Calculated properties

At the MACE-MPA-0 (machine-learned potential) level, trigonal As₂GaIn₂Sb(112̄0) (space group P3m1) (thickness t = 6.6 Å) shows a specific surface energy of 0.39 J/m2. According to PBEsol, monoclinic FeNi₄Pd₂(100) (space group C2/m) (thickness t = 8.5 Å) has a ⟨dNN⟩ of 2.457 Å, a distance between the top and bottom atomic planes of the slab of 7.818 Å and a smallest interatomic separation of 2.412 Å. According to PBEsol, HfZr (space group P-6m2) has a unit cell dimension a of 3.172 Å and a c-axis length of 5.053 Å. At the AM05 level, B2 AlRu shows an atomic volume of 13.1 Å³ per atom. In the lab, AlRu (Pm-3m) shows a volume of 13.39 Å³/atom (diffraction). According to r2SCAN, Ge substituting for B (site 3 of 3) in AlBP2 (space group P3m1) (1 in 9) (remark: doubtful) has a net spin magnetization integrated over the cell of 0.126 Bohr magnetons and a largest on-site spin moment of 0.019 Bohr magnetons. At the SevenNet-l3i5 (machine-learned potential) level, orthorhombic C₅NbTa₂V₂ (space group Immm) shows a shear modulus (VRH average) of 156.4 GPa, a Young's modulus E in the Hill approximation of 399.7 GPa, a Poisson's ratio (Hill) of 0.278, a longitudinal sound velocity vl (polycrystalline) of 7.241 km/s, a polycrystalline transverse sound velocity of 4.018 km/s and an elastic-constant Debye temperature TD of 607.2 K. At the PBEsol level, a neutral vacant oxygen site (site 4 of 7) in orthorhombic B₂K₃NbO₁₂Ta₂ (space group Amm2) (cell size N_atoms = 40) (remark: doubtful) shows a largest on-site spin moment of 0.496 Bohr magnetons. At the PBEsol level, trigonal AsGa₂P(112̄0) (space group P3m1) (thickness t = 5.9 Å) shows a specific surface energy of 0.72 J/m2. At the PBE level, a (110)-oriented slab of FePt (~8 Å thick, outermost Fe replaced by Mo) (remark: doubtful) shows a calculated bandgap of 0.00 eV. At the PBE+D3(BJ) level, neutral interstitial hydrogen in molybdenite (MoS₂) (space group P6₃/mmc) (+2.4% biaxial strain in the (0001) plane, 24-atom supercell) shows a greatest distance moved by any host atom of 0.054 Å. According to PBE, trigonal As₂CaZn₂(101̄1) (space group P3̄m1) (thickness t = 12.9 Å) has a ⟨dNN⟩ of 2.593 Å, a distance between the top and bottom atomic planes of the slab of 12.73 Å and a smallest interatomic separation of 2.442 Å. According to PBE, orthorhombic CsI₃(001) (space group Pnma) (thickness t = 10.1 Å) has a valence band maximum below the vacuum level of 5.91 eV. At the PBE+D3(BJ) level, a neutral Li interstitial in MgZn3O4 (space group Pm) (32-atom cell, from the pure elements) (remark: doubtful: it includes the strain energy of another functional's geometry) shows a defect formation enthalpy ΔHf of 0.04 eV. At the PBEsol level, a neutral vacant palladium site in hexagonal NiPd (space group P6̄m2) (cell size N_atoms = 36) shows a D(E) averaged from about 0.4 eV below to about 0.4 eV above EF of 1.603 states/eV per atom, a spin polarisation of the electronic states near the Fermi level of -63.91 %, a net spin magnetization integrated over the cell of 18.79 Bohr magnetons and a largest on-site spin moment of 0.820 Bohr magnetons. According to PBE+D3, the (100) surface of lautite (CuAsS) (space group Pnma) (5.6 Å film) has an electron affinity of 4.15 eV. According to r2SCAN, orthorhombic CoNi₂Pt₂(010) (space group Imm2) (thickness t = 5.4 Å) (remark: doubtful: it includes the strain energy of another functional's geometry) has a specific surface energy of 2.19 J/m2. According to SevenNet-l3i5 (machine-learned potential), orthorhombic Hf₂O₈TiZr (space group C222) has an E_f of -3.36 eV/atom. According to PBE, monoclinic AlAs₂B(110) (space group C2/m) (thickness t = 10.5 Å) has a work function of 4.74 eV. According to LDA, a neutral vacant hydrogen site (site 1 of 2) in monoclinic H₂Mg₂O₅Si (space group Cm) (cell size N_atoms = 40) (remark: doubtful: a label or description may not fit the structure that was computed) has a largest on-site spin moment of 0.249 Bohr magnetons. At the PBEsol level, orthorhombic CoCrCu (space group Imm2) shows a unit cell dimension a of 2.487 Å, a unit-cell parameter b of 3.503 Å, a c-axis length of 7.426 Å, a density ρ of 8.955 g/cm³, a ⟨dNN⟩ of 2.438 Å and a smallest interatomic separation of 2.433 Å. According to PBEsol, monoclinic Si₆TaW₂ (space group C2/m) has a D(E) averaged from about 0.4 eV below to about 0.4 eV above EF of 0.224 states/eV per atom. At the PBE level, an isolated sheet of PtS₃TeTi shows an E_f of -0.72 eV/atom. At the PBEsol level, monoclinic Al₂GaInP₄(010) (space group Cm) (thickness t = 9.8 Å) shows a valence band maximum below the vacuum level of 5.49 eV. According to PBE, the (010) surface of AgTlSe (space group Pnma) (4.7 Å film) has an electron affinity of 2.92 eV. At the PBE+D3(BJ) level, monoclinic GeMgP₆Si₂Zn₂ (space group Cm) (remark: doubtful: the average over energy may be far from the value at the Fermi level itself, and can even change the other way) shows a D(E) averaged from about 0.4 eV below to about 0.4 eV above EF of 0.199 states/eV per atom. According to r2SCAN+D3(BJ), Zn2ScGa3O8 (space group R-3m) has an E_f of -2.31 eV/atom. According to PBEsol, monoclinic CoIn₂Na₃O₆ (space group C2/m) (remark: doubtful) has a conduction-band effective mass of 4.03 m_e. According to PBE, a substitutional aluminum impurity at the silicon site (next to 4 Si) in tetragonal CSi₃ (space group P4̄m2) (16.7% Al-doped) has a D(E) averaged from about 0.4 eV below to about 0.4 eV above EF of 0.280 states/eV per atom. According to PBEsol, a neutral vacant aluminum site (site 1 of 4) in orthorhombic Ag₃Al₅ (space group Amm2) (cell size N_atoms = 32) has a D(E) averaged from about 0.4 eV below to about 0.4 eV above EF of 0.335 states/eV per atom. At the r2SCAN level, cubic Cl₆Rb₂Sb(111) (space group Fm3̄m) (thickness t = 17.5 Å) shows a specific surface energy of 0.08 J/m2. According to LDA, YSc2AlN4 (space group R3m) has a B0 of 219 GPa. According to MACE-MPA-0 (machine-learned potential), a neutral O interstitial in ZnAg3 (space group P63/mmc) (24-atom cell, Ag-rich) has a defect formation enthalpy ΔHf of -0.62 eV.